Simulation summary

formula & space group & system & theory & result & measured \\
\hline
tetragonal ZrGaMg₂ & I4/mmm, #139 & - & PET-OMAD-S (machine-learned potential) & elastic constant C44 18.71 GPa; Poisson's ratio from the Hill-averaged bulk and shear moduli 0.365 & - \\
SnAs4Se7 & P-3m1 & on the lattice of SnSb4Se7 & LDA (VWN) & computed E_gap 0.00 eV & - \\
CsO2Cl & Cmcm & -3% biaxial strain in the (100) plane & r2SCAN & cell volume per atom 22.3 Å³ per atom & - \\
monoclinic Sc₂BiSbS₆ & Cm, #8 & lattice fixed to that of Sc₂BiSbSe₆ & LDA & conduction-band effective mass 0.52 m_e & - \\
monoclinic Ti₄CoO₈ & C2/m, #12 & - & HSE06 & computed E_gap 0.00 eV & - \\
CaZrIrAl & F-43m & - & MACE-MPA-0 (machine-learned potential) & ΔH_f -0.40 eV per atom & - \\
orthorhombic Zr₃Ni₄Ge₂Si₂ & Immm, #71 & +1% isotropic strain within the (010) plane & HISS & computed E_gap 0.00 eV & - \\
cubic Cs₂LiNF₆ & Fm3̄m, #225 & at a pressure of 9 GPa & LDA & harmonic average of the effective mass of holes over crystal directions 3.937 m_e & - \\
cubic MgZrIrCo & P4̄3m, #215 & - & MS2 & computed E_gap 0.00 eV & - \\
cubic perovskite TlMnCl₃ & - & - & r2SCAN & harmonic average of the effective mass of holes over crystal directions 1.290 m_e; largest on-site spin moment 4.456 μ_B & TlMnCl3 (phase not stated): ordered moment = 4.7 μB (for Mn, 4.2 K, neutron diffraction) \\
trigonal BaTiAs₂O₈ & P3̄, #147 & - & HSE06 & lattice parameter along the a axis 5.141 Å; lattice constant c 7.704 Å; density 4.360 g/cc; average nearest-neighbor distance 1.813 Å; shortest bond length from O to its first coordination sphere 1.662 Å; d_max from O to its first coordination shell 1.934 Å & - \\
La3Ga5SnO14 & P321 & - & HSE06 & computed E_gap 5.20 eV & band gap = 4.6 eV (UV-vis absorption edge) \\